First-principles data

Compound & System & Method & Calculated smallest direct gap [eV] & experiment \\
\hline
high-pressure uranium trioxide & (100) facet, 5.2 Å film & N12 & 2.012 & bulk UO3 (P21): band gap = 2.17 eV (experimental value quoted from Idriss) \\